{"compound": "Rh2PdZn3", "space_group": "P4/mmm", "system": "(110) surface, 8.4 Å film", "method": "r2SCAN", "work function φ [eV]": 4.75}
{"compound": "CuCoS2", "system": "(11-20)-oriented film, film thickness ~12 Å, plane indexed on the ordered lattice, Ni replacing the outermost Co atoms", "method": "HSE06", "remark": "doubtful: this k-mesh is coarse for a metal", "work function φ [eV]": 5.74}
{"compound": "(101)-oriented tetragonal MgCo5Ga4 surface", "space_group": "P4/mmm", "system": "11.2 Å thick", "method": "r²SCAN+rVV10", "remark": "doubtful", "work function φ [eV]": 4.14}
{"compound": "(100)-oriented tetragonal In4SbTe3 surface", "space_group": "I4/mmm", "system": "15.3 Å thick", "method": "LDA", "work function φ [eV]": 4.51}
{"compound": "(100)-oriented tetragonal Y5SiSe4 surface", "space_group": "I4/m", "system": "9.0 Å thick", "method": "PBEsol", "work function φ [eV]": 2.85}
{"compound": "monoclinic W4SnS10", "space_group": "Cm", "system": "atomically thin sheet, 2-layer", "method": "rev-vdW-DF2", "work function φ [eV]": 5.61}
{"compound": "(10-10)-oriented hexagonal MgYAu2 surface", "space_group": "P6_3/mmc", "system": "12.0 Å thick", "method": "LDA", "work function φ [eV]": 3.41}
{"compound": "(100)-oriented tetragonal V4Rh5 surface", "space_group": "I4/mmm", "system": "8.0 Å thick", "method": "r²SCAN+D3(BJ)", "work function φ [eV]": 4.26}
{"compound": "ScZnSn", "space_group": "Pnma", "system": "(100) surface, 13.3 Å film", "method": "HSE06", "work function φ [eV]": 4.34}
{"compound": "YAg2In", "system": "(110)-oriented film, ~10 Å thick, outermost Ag replaced by Au", "method": "SCAN+rVV10", "work function φ [eV]": 3.85}
{"compound": "(11-20)-oriented trigonal TiVN surface", "space_group": "P3m1", "system": "4.3 Å thick", "method": "EV93", "work function φ [eV]": 2.94}
{"compound": "(010)-oriented orthorhombic Pt5Al surface", "space_group": "Cmmm", "system": "17.5 Å thick", "method": "LDA", "work function φ [eV]": 5.78}
{"compound": "(100)-oriented tetragonal BaMgGaSn2 surface", "space_group": "I-4m2", "system": "9.4 Å thick", "method": "r2SCAN", "work function φ [eV]": 3.21}
{"compound": "(010)-oriented monoclinic Sr2Au3Ag surface", "space_group": "Cm", "system": "9.4 Å thick", "method": "r2SCAN", "work function φ [eV]": 3.34}
{"compound": "(110)-oriented orthorhombic CoPt2Ni surface", "space_group": "Pmm2", "system": "6.5 Å thick", "method": "PBEsol", "work function φ [eV]": 5.47}
{"compound": "Ti3PdAl2", "system": "(100)-oriented film, approximately 10 Å in thickness, {110}-oriented in the parent tetragonal frame, gallium in place of the outermost aluminum", "method": "r2SCAN", "remark": "doubtful", "work function φ [eV]": 3.89}
{"compound": "Ca2Ga3Al", "system": "(010)-oriented film, film thickness ~9 Å, plane indexed on the ordered lattice, Zn replacing the outermost Al atoms", "method": "r2SCAN", "work function φ [eV]": 3.72}
{"compound": "Ti2Ta", "system": "(10-11)-oriented film, ~9 Å thick, outermost Ti replaced by Hf", "method": "HSE06", "work function φ [eV]": 4.57}
{"compound": "monoclinic Ta2CrS5Se", "space_group": "Cm", "system": "atomically thin sheet, 1 layer thick", "method": "HSE06+D3(BJ)", "remark": "doubtful", "work function φ [eV]": 5.76}
{"compound": "Ca6Pt5Ag", "system": "(010)-oriented film, approx. thickness: 7 Å, orientation: {110} (parent cubic basis), substitution: Mg for outermost Ca", "method": "HSE06", "remark": "doubtful", "work function φ [eV]": 4.23}
{"compound": "(110)-oriented tetragonal Hf4IrAu surface", "space_group": "P4/mmm", "system": "9.1 Å thick", "method": "r2SCAN", "work function φ [eV]": 3.96}
{"compound": "AlB2-type TiB2", "space_group": "P6/mmm", "system": "(10-11) surface, 10.1 Å film", "method": "r2SCAN", "work function φ [eV]": 4.54, "observed": "TiB2 (P6/mmm): work function = 3.88 eV (thermionic constant term, thermionic emission)"}
{"compound": "AuCu2In4", "system": "(100)-oriented film, film thickness ~11 Å, plane indexed on the ordered lattice, Cd replacing the outermost In atoms", "method": "r2SCAN", "work function φ [eV]": 4.05}
{"compound": "(111)-oriented bcc Na surface", "system": "14.5 Å thick", "method": "WC", "work function φ [eV]": 2.62, "observed": "Na (Im-3m): work function = 2.75 eV"}
{"compound": "(110)-oriented tetragonal AuAg8 surface", "space_group": "I4/mmm", "system": "18.2 Å thick", "method": "HSE06", "work function φ [eV]": 4.13}
{"compound": "trigonal HfSeTe", "space_group": "P-3m1", "system": "atomically thin sheet, 5-layer", "method": "LDA", "remark": "doubtful", "work function φ [eV]": 5.05}
{"compound": "(100)-oriented tetragonal EuPtGe3 surface", "space_group": "I4mm", "system": "6.7 Å thick", "method": "PBEsol", "work function φ [eV]": 4.12}
{"compound": "(101)-oriented tetragonal IrPtSn4 surface", "space_group": "P4/mmm", "system": "11.1 Å thick", "method": "BLYP", "work function φ [eV]": 3.78}
{"compound": "(10-10)-oriented rhombohedral CaTaN2 surface", "space_group": "R-3m", "system": "9.1 Å thick", "method": "HISS+SOC", "work function φ [eV]": 3.91}
{"compound": "Fe5Ir", "space_group": "Cmmm", "system": "(100) surface, 8.1 Å film", "method": "HSE06", "work function φ [eV]": 4.86}
{"compound": "RuNiCu2", "space_group": "R3m", "system": "(11-20) surface, 7.7 Å film", "method": "HSE03", "remark": "doubtful: the cells may be in different spin or electronic states, so their differences needn't come from the stated change", "work function φ [eV]": 4.33}
{"compound": "(110)-oriented cubic CuZnAs surface", "space_group": "F-43m", "system": "6.1 Å thick", "method": "r²SCAN+rVV10", "work function φ [eV]": 4.81}